Relaxed structures from a DFT study of Ge on W's site in WSe2 (P63/mmc)

They can include metastable forms and reference structures, such as a clean host or a free molecule. Learned potentials proposed many of the starting structures, and made any amorphous part.

A periodic cell (GeSe36W17), relaxed in r2SCAN+rVV10 with forces of up to 0.17 eV/Å left:
54
Lattice="9.9001 0 0 4.95 8.5737 0 0 0 13.1509" pbc="T T T"
Se 8.289 6.695 1.503
Se 1.709 0.872 1.647
Se 4.926 0.932 1.568
Se 3.315 3.819 1.62
Se 6.629 3.796 1.624
Se 9.86 3.908 1.648
Se 4.951 6.694 1.622
Se 11.517 6.66 1.574
Se 8.184 0.91 1.662
W 3.373 1.909 3.273
W 6.484 1.868 3.272
Ge 10.044 1.991 3.28
W 4.977 4.776 3.272
W 11.591 4.818 3.273
W 8.189 4.936 3.273
W 6.714 7.478 3.273
W 13.116 7.535 3.269
W 9.865 7.605 3.272
Se 1.714 0.867 4.903
Se 8.184 0.911 4.879
Se 3.316 3.819 4.926
Se 6.63 3.794 4.92
Se 9.862 3.91 4.904
Se 4.95 6.694 4.921
Se 4.928 0.93 4.976
Se 8.29 6.696 5.042
Se 11.52 6.663 4.97
Se 3.295 1.902 8.187
Se 6.598 1.9 8.186
Se 9.895 1.901 8.187
Se 4.946 4.759 8.188
Se 8.247 4.758 8.189
Se 11.546 4.758 8.186
Se 6.593 7.619 8.19
Se 9.897 7.619 8.194
Se 13.196 7.62 8.187
W 1.652 0.956 9.849
W 4.952 0.96 9.849
W 8.252 0.955 9.849
W 3.302 3.812 9.849
W 6.603 3.811 9.848
W 9.903 3.812 9.848
W 4.951 6.671 9.849
W 8.25 6.67 9.849
W 11.557 6.668 9.849
Se 3.294 1.902 11.511
Se 6.598 1.9 11.511
Se 9.895 1.901 11.511
Se 4.946 4.759 11.509
Se 8.246 4.757 11.507
Se 11.546 4.758 11.51
Se 6.595 7.62 11.509
Se 9.898 7.618 11.504
Se 13.195 7.62 11.512

A periodic cell (GeSe36W17, charge -2), relaxed in r2SCAN+rVV10:
54
Lattice="9.9001 0 0 4.95 8.5737 0 0 0 13.1509" pbc="T T T"
Se 1.791 0.816 1.516
Se 9.851 4.007 1.517
Se 5.024 0.949 1.592
Se 3.291 3.808 1.609
Se 8.3 6.702 1.582
Se 11.582 6.738 1.606
Se 6.597 3.787 1.665
Se 4.924 6.674 1.666
Se 8.408 1.045 1.981
Ge 10.408 2.198 3.106
W 3.382 1.865 3.254
W 4.937 4.753 3.293
W 11.547 4.844 3.255
W 8.22 4.859 3.263
W 6.663 7.54 3.263
W 9.912 7.635 3.301
W 6.519 1.887 3.377
W 13.151 7.561 3.383
Se 1.645 0.867 4.862
Se 3.26 3.791 4.923
Se 9.821 3.843 4.867
Se 4.913 0.941 5.029
Se 6.603 3.839 4.95
Se 4.975 6.65 4.956
Se 11.515 6.643 5.018
Se 8.277 6.687 4.972
Se 8.132 0.879 5.108
Se 3.3 1.907 8.19
Se 6.604 1.905 8.184
Se 9.904 1.907 8.189
Se 4.952 4.764 8.19
Se 8.254 4.763 8.193
Se 11.55 4.761 8.191
Se 6.602 7.622 8.194
Se 9.902 7.624 8.194
Se 13.203 7.625 8.183
W 1.657 0.958 9.859
W 4.959 0.963 9.856
W 8.255 0.958 9.851
W 3.307 3.816 9.856
W 6.605 3.811 9.858
W 9.906 3.816 9.861
W 4.952 6.674 9.858
W 8.256 6.673 9.859
W 11.562 6.675 9.854
Se 3.304 1.908 11.522
Se 6.608 1.903 11.527
Se 9.9 1.905 11.525
Se 4.953 4.765 11.524
Se 8.248 4.763 11.521
Se 11.555 4.767 11.521
Se 6.6 7.621 11.522
Se 9.907 7.624 11.519
Se 13.202 7.629 11.525

A periodic cell (GeSe36W17, charge -1, atomic moments summing to 0.9 μB), relaxed in r2SCAN+rVV10 with forces of up to 0.16 eV/Å left:
54
Lattice="9.9001 0 0 4.95 8.5737 0 0 0 13.1509" pbc="T T T"
Se 4.951 0.938 1.582
Se 3.293 3.818 1.631
Se 6.602 3.826 1.632
Se 4.96 6.692 1.647
Se 8.293 6.682 1.573
Se 11.528 6.676 1.563
Se 1.716 0.893 1.659
Se 8.197 0.92 1.682
Se 9.88 3.882 1.665
W 3.38 1.906 3.284
W 6.497 1.905 3.284
Ge 9.971 1.946 3.287
W 4.946 4.771 3.284
W 11.573 4.849 3.285
W 8.218 4.858 3.284
W 6.702 7.544 3.285
W 13.108 7.533 3.285
W 9.904 7.608 3.284
Se 1.72 0.89 4.912
Se 8.198 0.918 4.888
Se 3.293 3.817 4.938
Se 6.603 3.825 4.936
Se 9.88 3.88 4.905
Se 4.96 6.69 4.925
Se 4.951 0.937 4.986
Se 8.294 6.682 4.996
Se 11.528 6.676 5.006
Se 3.296 1.903 8.196
Se 6.6 1.901 8.195
Se 9.897 1.903 8.196
Se 4.947 4.761 8.197
Se 8.248 4.76 8.197
Se 11.546 4.76 8.196
Se 6.596 7.619 8.197
Se 9.898 7.621 8.201
Se 13.197 7.622 8.195
W 1.654 0.956 9.859
W 4.954 0.961 9.859
W 8.253 0.956 9.859
W 3.302 3.813 9.859
W 6.604 3.812 9.859
W 9.903 3.815 9.86
W 4.952 6.673 9.859
W 8.252 6.671 9.859
W 11.557 6.671 9.859
Se 3.295 1.903 11.523
Se 6.6 1.902 11.524
Se 9.897 1.903 11.522
Se 4.946 4.761 11.521
Se 8.246 4.76 11.521
Se 11.546 4.76 11.522
Se 6.597 7.621 11.522
Se 9.899 7.62 11.518
Se 13.197 7.623 11.524

A periodic cell (GeSe36W17, charge -3, net moment 1 μB), relaxed in HSE06 with forces of up to 0.12 eV/Å left:
54
Lattice="9.9001 0 0 4.95 8.5737 0 0 0 13.1509" pbc="T T T"
Se 1.719 0.902 1.647
Se 4.966 0.944 1.56
Se 3.278 3.802 1.644
Se 6.608 3.823 1.642
Se 9.894 3.908 1.646
Se 4.961 6.665 1.644
Se 8.283 6.694 1.607
Se 11.545 6.699 1.573
Se 8.198 0.922 1.652
W 3.401 1.862 3.276
W 6.503 1.892 3.273
Ge 9.955 1.949 3.288
W 4.938 4.753 3.276
W 8.242 4.843 3.275
W 11.556 4.868 3.276
W 13.146 7.546 3.278
W 6.658 7.57 3.277
W 9.921 7.644 3.276
Se 1.73 0.897 4.912
Se 8.195 0.917 4.904
Se 3.279 3.801 4.909
Se 6.61 3.821 4.907
Se 9.893 3.91 4.914
Se 4.961 6.664 4.912
Se 8.284 6.693 4.945
Se 4.97 0.943 4.99
Se 11.546 6.696 4.981
Se 3.311 1.911 8.201
Se 6.615 1.909 8.196
Se 9.912 1.914 8.199
Se 4.963 4.771 8.196
Se 8.26 4.77 8.204
Se 11.559 4.768 8.202
Se 6.606 7.622 8.2
Se 9.915 7.631 8.206
Se 13.214 7.635 8.197
W 1.665 0.959 9.855
W 4.969 0.971 9.858
W 8.267 0.965 9.857
W 3.318 3.822 9.857
W 6.612 3.814 9.855
W 9.915 3.821 9.86
W 4.962 6.678 9.859
W 8.263 6.683 9.858
W 11.574 6.679 9.855
Se 3.308 1.911 11.514
Se 6.618 1.909 11.519
Se 9.914 1.91 11.515
Se 4.966 4.768 11.518
Se 8.254 4.77 11.511
Se 11.561 4.77 11.512
Se 6.607 7.628 11.514
Se 9.916 7.63 11.508
Se 13.213 7.633 11.517

A periodic cell (GeSe36W17, charge -2, net moment 2 μB), relaxed in HSE06 with forces of up to 0.14 eV/Å left:
54
Lattice="9.9001 0 0 4.95 8.5737 0 0 0 13.1509" pbc="T T T"
Se 1.74 0.894 1.635
Se 4.953 0.943 1.607
Se 8.167 0.904 1.632
Se 3.295 3.824 1.639
Se 6.594 3.829 1.64
Se 8.293 6.668 1.591
Se 11.529 6.672 1.578
Se 9.888 3.869 1.658
Se 4.964 6.712 1.667
W 3.372 1.917 3.284
W 6.516 1.915 3.283
Ge 9.922 1.913 3.287
W 4.939 4.777 3.284
W 8.216 4.828 3.283
W 11.568 4.845 3.284
W 6.719 7.567 3.285
W 9.908 7.603 3.284
W 13.099 7.552 3.285
Se 1.743 0.892 4.934
Se 8.167 0.903 4.937
Se 3.295 3.823 4.929
Se 6.594 3.828 4.927
Se 9.888 3.868 4.911
Se 4.964 6.711 4.902
Se 4.954 0.942 4.961
Se 8.294 6.667 4.977
Se 11.529 6.671 4.99
Se 3.298 1.905 8.206
Se 6.601 1.905 8.205
Se 9.899 1.905 8.203
Se 4.949 4.764 8.205
Se 8.249 4.761 8.206
Se 11.548 4.761 8.205
Se 6.598 7.621 8.206
Se 9.899 7.622 8.209
Se 13.2 7.622 8.205
W 1.653 0.957 9.859
W 4.954 0.96 9.861
W 8.255 0.957 9.86
W 3.303 3.814 9.86
W 6.603 3.814 9.859
W 9.903 3.813 9.86
W 4.953 6.672 9.86
W 8.252 6.671 9.86
W 11.556 6.671 9.859
Se 3.298 1.904 11.515
Se 6.602 1.904 11.515
Se 9.899 1.903 11.516
Se 4.949 4.762 11.514
Se 8.249 4.76 11.513
Se 11.548 4.761 11.513
Se 6.599 7.621 11.513
Se 9.9 7.62 11.51
Se 13.2 7.622 11.514

A periodic cell (GeSe36W17, charge -2), relaxed in HSE06 with forces of up to 0.10 eV/Å left:
54
Lattice="9.9001 0 0 4.95 8.5737 0 0 0 13.1509" pbc="T T T"
Se 4.961 0.939 1.573
Se 3.283 3.802 1.645
Se 6.599 3.825 1.643
Se 4.958 6.662 1.65
Se 8.281 6.686 1.608
Se 11.538 6.686 1.575
Se 1.692 0.91 1.686
Se 8.223 0.935 1.705
Se 9.889 3.885 1.677
W 3.394 1.872 3.284
W 6.497 1.9 3.283
Ge 9.943 1.959 3.285
W 4.938 4.753 3.284
W 8.224 4.843 3.283
W 11.568 4.861 3.284
W 13.135 7.537 3.285
W 6.66 7.559 3.285
W 9.912 7.624 3.284
Se 1.696 0.908 4.884
Se 8.223 0.933 4.863
Se 3.283 3.803 4.923
Se 6.6 3.824 4.923
Se 9.889 3.881 4.891
Se 4.958 6.662 4.921
Se 4.961 0.939 4.995
Se 8.281 6.686 4.96
Se 11.539 6.686 4.993
Se 3.298 1.903 8.204
Se 6.601 1.902 8.204
Se 9.899 1.904 8.204
Se 4.948 4.761 8.205
Se 8.25 4.76 8.206
Se 11.547 4.76 8.205
Se 6.598 7.62 8.205
Se 9.9 7.621 8.209
Se 13.199 7.622 8.203
W 1.653 0.955 9.859
W 4.954 0.959 9.86
W 8.254 0.956 9.86
W 3.302 3.812 9.86
W 6.603 3.812 9.86
W 9.903 3.813 9.861
W 4.952 6.672 9.86
W 8.252 6.671 9.86
W 11.556 6.671 9.86
Se 3.297 1.903 11.516
Se 6.601 1.903 11.517
Se 9.899 1.903 11.516
Se 4.948 4.762 11.515
Se 8.248 4.761 11.514
Se 11.548 4.761 11.514
Se 6.598 7.621 11.515
Se 9.9 7.621 11.511
Se 13.199 7.623 11.516

A periodic cell (GeSe36W17, charge +1, net moment 3 μB), relaxed in HSE06:
54
Lattice="9.9001 0 0 4.95 8.5737 0 0 0 13.1509" pbc="T T T"
Se 1.809 0.831 1.567
Se 5.034 0.94 1.604
Se 9.878 4.012 1.568
Se 8.314 6.709 1.572
Se 11.577 6.752 1.607
Se 3.297 3.809 1.652
Se 6.603 3.788 1.692
Se 4.931 6.673 1.689
Se 8.345 1.006 1.958
Ge 10.305 2.141 3.087
W 3.42 1.861 3.275
W 4.936 4.749 3.314
W 8.21 4.881 3.276
W 11.573 4.887 3.273
W 6.678 7.524 3.274
W 9.914 7.635 3.312
W 6.489 1.885 3.398
W 13.132 7.532 3.395
Se 1.637 0.892 4.841
Se 9.844 3.831 4.843
Se 3.26 3.791 4.919
Se 8.128 0.886 5.038
Se 6.611 3.844 4.965
Se 11.497 6.648 5.045
Se 4.981 6.655 4.964
Se 8.278 6.688 5.001
Se 4.899 0.921 5.054
Se 3.301 1.907 8.198
Se 6.609 1.904 8.195
Se 9.905 1.908 8.2
Se 4.951 4.763 8.197
Se 8.257 4.763 8.2
Se 11.553 4.762 8.198
Se 6.603 7.626 8.2
Se 9.904 7.624 8.202
Se 13.205 7.628 8.195
W 1.659 0.962 9.849
W 4.963 0.963 9.844
W 8.261 0.96 9.846
W 3.309 3.817 9.845
W 6.61 3.816 9.843
W 9.912 3.817 9.85
W 4.958 6.677 9.845
W 8.259 6.676 9.846
W 11.564 6.676 9.844
Se 3.307 1.908 11.496
Se 6.607 1.907 11.497
Se 9.902 1.906 11.499
Se 4.954 4.764 11.494
Se 8.25 4.764 11.494
Se 11.558 4.768 11.495
Se 6.602 7.622 11.495
Se 9.908 7.625 11.491
Se 13.205 7.626 11.497

A periodic cell (GeSe36W17, charge +1, net moment 1 μB), relaxed in HSE06 with forces of up to 0.19 eV/Å left:
54
Lattice="9.9001 0 0 4.95 8.5737 0 0 0 13.1509" pbc="T T T"
Se 8.3 6.707 1.531
Se 4.962 0.931 1.573
Se 11.537 6.697 1.581
Se 1.73 0.886 1.67
Se 8.207 0.926 1.674
Se 3.296 3.807 1.667
Se 6.637 3.809 1.656
Se 9.884 3.929 1.668
Se 4.964 6.681 1.651
Ge 9.965 1.953 3.22
W 3.426 1.863 3.293
W 6.493 1.873 3.292
W 4.975 4.766 3.293
W 8.198 4.946 3.293
W 11.586 4.888 3.291
W 6.713 7.488 3.291
W 13.138 7.543 3.29
W 9.895 7.624 3.291
Se 1.709 0.899 4.887
Se 8.213 0.93 4.885
Se 3.293 3.806 4.917
Se 6.639 3.807 4.929
Se 9.884 3.902 4.888
Se 4.964 6.684 4.932
Se 4.962 0.929 5.01
Se 11.538 6.695 5
Se 8.299 6.706 5.052
Se 3.309 1.911 8.213
Se 6.613 1.911 8.213
Se 9.911 1.911 8.213
Se 4.96 4.768 8.213
Se 8.262 4.767 8.214
Se 11.561 4.767 8.212
Se 6.609 7.629 8.215
Se 9.912 7.629 8.219
Se 13.212 7.629 8.213
W 1.665 0.965 9.864
W 4.966 0.968 9.863
W 8.267 0.964 9.864
W 3.315 3.82 9.863
W 6.616 3.821 9.863
W 9.917 3.821 9.864
W 4.965 6.678 9.863
W 8.264 6.678 9.863
W 11.57 6.677 9.863
Se 3.31 1.912 11.515
Se 6.612 1.911 11.514
Se 9.911 1.912 11.516
Se 4.96 4.768 11.513
Se 8.261 4.768 11.511
Se 11.562 4.769 11.514
Se 6.61 7.628 11.513
Se 9.913 7.627 11.507
Se 13.212 7.627 11.514

A periodic cell (GeSe36W17, charge +2), relaxed in DD-RSH-CAM:
54
Lattice="9.9001 0 0 4.95 8.5737 0 0 0 13.1509" pbc="T T T"
Se 4.964 0.921 1.537
Se 8.292 6.693 1.516
Se 11.523 6.698 1.531
Se 6.618 3.8 1.64
Se 4.95 6.681 1.632
Se 1.725 0.885 1.657
Se 8.195 0.914 1.659
Se 3.262 3.788 1.652
Se 9.883 3.917 1.66
W 3.441 1.839 3.275
W 6.472 1.857 3.286
Ge 9.924 1.928 3.266
W 4.945 4.757 3.277
W 8.183 4.926 3.278
W 11.571 4.924 3.278
W 6.701 7.481 3.274
W 13.1 7.523 3.271
W 9.904 7.623 3.277
Se 1.721 0.885 4.887
Se 8.195 0.917 4.895
Se 3.261 3.788 4.902
Se 6.618 3.801 4.919
Se 9.884 3.91 4.889
Se 4.951 6.681 4.918
Se 4.958 0.916 5.021
Se 8.29 6.696 5.037
Se 11.528 6.698 5.021
Se 3.297 1.903 8.192
Se 6.601 1.903 8.19
Se 9.898 1.903 8.191
Se 4.948 4.76 8.191
Se 8.249 4.759 8.191
Se 11.548 4.759 8.192
Se 6.595 7.62 8.193
Se 9.898 7.619 8.201
Se 13.202 7.621 8.192
W 1.654 0.958 9.847
W 4.957 0.962 9.845
W 8.255 0.956 9.845
W 3.303 3.813 9.845
W 6.604 3.815 9.844
W 9.905 3.813 9.845
W 4.956 6.671 9.848
W 8.248 6.668 9.846
W 11.561 6.672 9.846
Se 3.297 1.904 11.499
Se 6.602 1.905 11.499
Se 9.897 1.903 11.501
Se 4.948 4.76 11.5
Se 8.247 4.758 11.498
Se 11.549 4.76 11.498
Se 6.598 7.62 11.5
Se 9.899 7.618 11.49
Se 13.199 7.62 11.501

A periodic cell (GeSe36W17, charge +1, net moment 1 μB), relaxed in DD-RSH-CAM:
54
Lattice="9.9001 0 0 4.95 8.5737 0 0 0 13.1509" pbc="T T T"
Se 8.295 6.688 1.527
Se 4.956 0.93 1.571
Se 6.609 3.811 1.64
Se 4.955 6.697 1.639
Se 11.523 6.69 1.558
Se 1.723 0.884 1.668
Se 8.198 0.918 1.673
Se 3.283 3.806 1.652
Se 9.88 3.898 1.672
W 3.412 1.873 3.284
W 6.494 1.885 3.284
Ge 9.948 1.938 3.29
W 4.953 4.781 3.284
W 8.188 4.912 3.285
W 11.568 4.895 3.284
W 6.715 7.484 3.283
W 13.11 7.532 3.283
W 9.893 7.614 3.284
Se 1.727 0.881 4.903
Se 8.197 0.917 4.896
Se 3.283 3.806 4.915
Se 6.609 3.811 4.928
Se 9.88 3.899 4.899
Se 4.956 6.697 4.928
Se 4.956 0.928 4.996
Se 8.294 6.688 5.04
Se 11.525 6.69 5.009
Se 3.297 1.904 8.205
Se 6.599 1.903 8.205
Se 9.898 1.903 8.204
Se 4.947 4.761 8.205
Se 8.248 4.76 8.206
Se 11.548 4.76 8.204
Se 6.596 7.62 8.207
Se 9.899 7.622 8.212
Se 13.199 7.621 8.205
W 1.653 0.957 9.86
W 4.954 0.961 9.86
W 8.255 0.957 9.86
W 3.302 3.814 9.86
W 6.603 3.814 9.859
W 9.904 3.813 9.859
W 4.953 6.672 9.86
W 8.251 6.671 9.86
W 11.557 6.67 9.859
Se 3.297 1.904 11.515
Se 6.6 1.904 11.515
Se 9.899 1.904 11.516
Se 4.947 4.761 11.514
Se 8.248 4.759 11.512
Se 11.548 4.761 11.514
Se 6.597 7.621 11.513
Se 9.9 7.62 11.508
Se 13.198 7.621 11.514

A periodic cell (GeSe36W17), relaxed in DD-RSH-CAM:
54
Lattice="9.9001 0 0 4.95 8.5737 0 0 0 13.1509" pbc="T T T"
Se 1.816 0.8 1.507
Se 9.851 4.036 1.512
Se 8.314 6.708 1.512
Se 5.014 0.948 1.631
Se 3.344 3.838 1.6
Se 11.577 6.731 1.635
Se 6.625 3.766 1.685
Se 4.92 6.709 1.685
Se 8.361 1.015 1.952
Ge 10.408 2.199 3.022
W 3.37 1.92 3.242
W 11.595 4.812 3.242
W 4.973 4.774 3.302
W 8.187 4.938 3.262
W 6.716 7.476 3.258
W 9.868 7.606 3.302
W 6.513 1.875 3.405
W 13.13 7.558 3.409
Se 1.624 0.875 4.814
Se 9.819 3.824 4.816
Se 3.293 3.808 4.919
Se 4.861 0.932 5.003
Se 6.626 3.829 4.964
Se 11.484 6.6 5
Se 4.978 6.678 4.965
Se 8.278 6.69 5.038
Se 8.092 0.857 5.1
Se 3.299 1.907 8.208
Se 6.601 1.907 8.204
Se 9.904 1.907 8.205
Se 4.952 4.764 8.207
Se 8.255 4.762 8.21
Se 11.551 4.76 8.208
Se 6.601 7.625 8.211
Se 9.903 7.625 8.211
Se 13.202 7.621 8.204
W 1.657 0.961 9.865
W 4.959 0.964 9.861
W 8.258 0.959 9.856
W 3.309 3.817 9.862
W 6.606 3.815 9.862
W 9.909 3.815 9.865
W 4.956 6.674 9.862
W 8.258 6.675 9.862
W 11.562 6.674 9.86
Se 3.304 1.908 11.516
Se 6.606 1.904 11.516
Se 9.899 1.904 11.518
Se 4.954 4.764 11.517
Se 8.249 4.762 11.512
Se 11.555 4.765 11.515
Se 6.6 7.62 11.513
Se 9.906 7.623 11.511
Se 13.202 7.626 11.515

A periodic cell (GeSe36W17, charge -1, net moment 1 μB), relaxed in DD-RSH-CAM:
54
Lattice="9.9001 0 0 4.95 8.5737 0 0 0 13.1509" pbc="T T T"
Se 1.801 0.813 1.517
Se 9.854 4.015 1.521
Se 5.017 0.948 1.62
Se 3.319 3.824 1.607
Se 8.307 6.705 1.556
Se 11.578 6.733 1.628
Se 6.608 3.777 1.679
Se 4.92 6.69 1.68
Se 8.387 1.032 1.969
Ge 10.405 2.196 3.067
W 3.372 1.898 3.249
W 11.575 4.823 3.249
W 4.952 4.761 3.296
W 8.209 4.888 3.261
W 6.685 7.518 3.259
W 9.889 7.619 3.3
W 6.518 1.883 3.388
W 13.142 7.561 3.393
Se 1.632 0.878 4.834
Se 9.824 3.827 4.837
Se 3.28 3.801 4.918
Se 4.888 0.936 5.006
Se 6.614 3.836 4.95
Se 11.5 6.621 5
Se 4.977 6.663 4.953
Se 8.276 6.687 4.994
Se 8.111 0.869 5.097
Se 3.299 1.907 8.205
Se 6.603 1.907 8.199
Se 9.904 1.907 8.202
Se 4.952 4.764 8.204
Se 8.254 4.762 8.207
Se 11.55 4.761 8.205
Se 6.601 7.623 8.207
Se 9.902 7.624 8.207
Se 13.203 7.623 8.199
W 1.657 0.96 9.863
W 4.96 0.963 9.859
W 8.258 0.959 9.854
W 3.308 3.817 9.86
W 6.606 3.814 9.86
W 9.908 3.815 9.863
W 4.955 6.674 9.86
W 8.258 6.675 9.861
W 11.562 6.675 9.858
Se 3.304 1.907 11.515
Se 6.607 1.903 11.517
Se 9.899 1.904 11.517
Se 4.953 4.764 11.517
Se 8.249 4.763 11.513
Se 11.555 4.766 11.514
Se 6.6 7.621 11.514
Se 9.906 7.624 11.511
Se 13.202 7.627 11.515

A periodic cell (GeSe36W17, charge -3, net moment 1 μB), relaxed in DD-RSH-CAM with forces of up to 0.13 eV/Å left:
54
Lattice="9.9001 0 0 4.95 8.5737 0 0 0 13.1509" pbc="T T T"
Se 1.717 0.904 1.647
Se 4.966 0.944 1.555
Se 3.277 3.802 1.641
Se 6.608 3.823 1.639
Se 9.894 3.906 1.646
Se 4.961 6.665 1.641
Se 8.284 6.694 1.602
Se 11.546 6.7 1.568
Se 8.2 0.923 1.651
W 3.403 1.861 3.276
W 6.502 1.891 3.273
Ge 9.955 1.949 3.288
W 4.938 4.753 3.277
W 8.242 4.845 3.276
W 11.557 4.87 3.276
W 13.145 7.546 3.279
W 6.66 7.568 3.277
W 9.921 7.644 3.276
Se 1.728 0.898 4.912
Se 8.197 0.919 4.904
Se 3.278 3.801 4.912
Se 6.61 3.821 4.91
Se 9.893 3.908 4.914
Se 4.961 6.664 4.915
Se 4.971 0.943 4.995
Se 8.285 6.694 4.951
Se 11.546 6.697 4.986
Se 3.31 1.911 8.196
Se 6.615 1.909 8.191
Se 9.911 1.913 8.195
Se 4.963 4.771 8.191
Se 8.259 4.77 8.2
Se 11.558 4.768 8.199
Se 6.605 7.621 8.195
Se 9.915 7.632 8.203
Se 13.214 7.635 8.192
W 1.665 0.958 9.855
W 4.969 0.972 9.858
W 8.266 0.965 9.857
W 3.318 3.822 9.857
W 6.612 3.813 9.854
W 9.914 3.82 9.86
W 4.961 6.677 9.859
W 8.263 6.685 9.858
W 11.575 6.679 9.855
Se 3.308 1.911 11.517
Se 6.619 1.909 11.523
Se 9.914 1.909 11.519
Se 4.966 4.768 11.523
Se 8.253 4.771 11.514
Se 11.561 4.77 11.516
Se 6.606 7.627 11.519
Se 9.917 7.631 11.512
Se 13.213 7.633 11.521

A periodic cell (GeSe36W17, net moment 2 μB), relaxed in DD-RSH-CAM:
54
Lattice="9.9001 0 0 4.95 8.5737 0 0 0 13.1509" pbc="T T T"
Se 4.962 0.929 1.557
Se 6.61 3.813 1.647
Se 4.955 6.672 1.645
Se 8.286 6.695 1.569
Se 11.533 6.699 1.561
Se 1.711 0.904 1.672
Se 8.204 0.925 1.68
Se 3.272 3.797 1.657
Se 9.889 3.897 1.669
W 3.42 1.852 3.285
W 6.485 1.876 3.284
Ge 9.94 1.941 3.287
W 4.941 4.755 3.284
W 8.216 4.881 3.284
W 11.563 4.895 3.284
W 6.677 7.533 3.284
W 13.124 7.535 3.284
W 9.91 7.632 3.284
Se 1.713 0.902 4.898
Se 8.204 0.924 4.889
Se 3.272 3.797 4.911
Se 6.611 3.812 4.921
Se 9.889 3.896 4.9
Se 4.955 6.671 4.924
Se 4.963 0.928 5.011
Se 8.286 6.694 5
Se 11.533 6.698 5.007
Se 3.297 1.903 8.204
Se 6.6 1.903 8.204
Se 9.898 1.904 8.203
Se 4.947 4.761 8.205
Se 8.248 4.76 8.205
Se 11.548 4.76 8.204
Se 6.597 7.62 8.206
Se 9.899 7.621 8.21
Se 13.2 7.622 8.204
W 1.653 0.956 9.86
W 4.954 0.96 9.86
W 8.255 0.957 9.86
W 3.302 3.813 9.86
W 6.603 3.813 9.86
W 9.903 3.814 9.86
W 4.953 6.672 9.86
W 8.252 6.671 9.86
W 11.557 6.671 9.859
Se 3.296 1.904 11.516
Se 6.601 1.904 11.516
Se 9.899 1.904 11.516
Se 4.947 4.761 11.515
Se 8.248 4.76 11.514
Se 11.548 4.761 11.515
Se 6.597 7.621 11.514
Se 9.9 7.62 11.509
Se 13.199 7.622 11.515

A periodic cell (GeSe36W17, charge -2, net moment 2 μB), relaxed in DD-RSH-CAM with forces of up to 0.13 eV/Å left:
54
Lattice="9.9001 0 0 4.95 8.5737 0 0 0 13.1509" pbc="T T T"
Se 1.735 0.897 1.635
Se 4.954 0.944 1.599
Se 8.168 0.904 1.624
Se 3.294 3.823 1.635
Se 6.596 3.828 1.637
Se 8.294 6.67 1.586
Se 11.531 6.674 1.574
Se 9.889 3.87 1.654
Se 4.964 6.71 1.661
W 3.374 1.915 3.284
W 6.515 1.912 3.283
Ge 9.917 1.912 3.287
W 4.939 4.777 3.284
W 8.219 4.832 3.283
W 11.567 4.846 3.284
W 6.716 7.566 3.285
W 9.908 7.605 3.284
W 13.102 7.551 3.285
Se 1.738 0.894 4.935
Se 8.168 0.903 4.944
Se 3.294 3.822 4.933
Se 6.596 3.827 4.93
Se 9.889 3.868 4.915
Se 4.965 6.709 4.909
Se 4.956 0.942 4.968
Se 8.294 6.669 4.982
Se 11.531 6.672 4.995
Se 3.298 1.905 8.201
Se 6.601 1.904 8.2
Se 9.898 1.905 8.198
Se 4.948 4.764 8.2
Se 8.249 4.761 8.202
Se 11.548 4.761 8.201
Se 6.597 7.62 8.202
Se 9.899 7.622 8.206
Se 13.2 7.623 8.2
W 1.654 0.957 9.859
W 4.955 0.961 9.861
W 8.255 0.957 9.86
W 3.303 3.814 9.86
W 6.603 3.814 9.859
W 9.903 3.813 9.86
W 4.953 6.672 9.86
W 8.252 6.671 9.86
W 11.557 6.671 9.859
Se 3.297 1.904 11.519
Se 6.602 1.904 11.52
Se 9.899 1.903 11.521
Se 4.949 4.762 11.52
Se 8.247 4.76 11.518
Se 11.548 4.761 11.518
Se 6.598 7.621 11.518
Se 9.9 7.62 11.514
Se 13.2 7.622 11.519

A periodic cell (GeSe36W17, charge -2), relaxed in DD-RSH-CAM:
54
Lattice="9.9001 0 0 4.95 8.5737 0 0 0 13.1509" pbc="T T T"
Se 4.962 0.939 1.568
Se 3.282 3.802 1.643
Se 6.6 3.825 1.639
Se 4.958 6.662 1.646
Se 8.28 6.687 1.605
Se 11.539 6.689 1.571
Se 1.693 0.912 1.682
Se 8.222 0.935 1.7
Se 9.89 3.885 1.673
W 3.397 1.87 3.284
W 6.495 1.9 3.283
Ge 9.939 1.954 3.285
W 4.938 4.752 3.284
W 8.225 4.844 3.283
W 11.566 4.864 3.284
W 13.136 7.536 3.285
W 6.659 7.559 3.285
W 9.913 7.625 3.284
Se 1.697 0.909 4.888
Se 8.223 0.932 4.868
Se 3.281 3.802 4.925
Se 6.6 3.824 4.926
Se 9.89 3.88 4.894
Se 4.958 6.661 4.925
Se 4.962 0.939 5
Se 8.281 6.686 4.963
Se 11.539 6.688 4.998
Se 3.298 1.903 8.201
Se 6.601 1.902 8.2
Se 9.899 1.904 8.201
Se 4.948 4.761 8.201
Se 8.25 4.76 8.202
Se 11.547 4.76 8.201
Se 6.597 7.619 8.202
Se 9.9 7.621 8.206
Se 13.199 7.622 8.2
W 1.654 0.955 9.859
W 4.954 0.959 9.86
W 8.254 0.956 9.86
W 3.302 3.812 9.86
W 6.603 3.812 9.86
W 9.903 3.814 9.861
W 4.952 6.672 9.86
W 8.252 6.671 9.86
W 11.556 6.671 9.86
Se 3.296 1.903 11.519
Se 6.601 1.903 11.52
Se 9.899 1.903 11.518
Se 4.947 4.761 11.518
Se 8.248 4.761 11.517
Se 11.548 4.761 11.518
Se 6.598 7.621 11.518
Se 9.9 7.621 11.514
Se 13.199 7.623 11.519
